| Formula | Space group | System | Method | Mean atomic volume [Å3/atom] | measured |
|---|---|---|---|---|---|
| Al2GaCo | C2/m, #12 | non-spin-polarized | r²SCAN | 14 | - |
| LiTlCd3Zn7Co2S13 | Cm | - | r²SCAN | 21 | - |
| Ni4Co3 | I4/mmm, #139 | - | r²SCAN | 11 | - |
| Si2O3F2 | P321, #150 | - | r²SCAN | 15 | - |
| nickel germanide (NiGe) | P213, #198 | - | r²SCAN | 13 | NiGe (Pnma): volume 13.40 Å³/atom (diffraction) |
| IrCo | Pnma, #62 | - | r²SCAN | 13 | - |
| Zr2MgCaN4 | R-3m, #166 | - | r²SCAN | 12 | - |
| hübnerite (manganese(II) tungstate) | - | - | r²SCAN+U | 12 | volume 11.50 Å³/atom (diffraction) |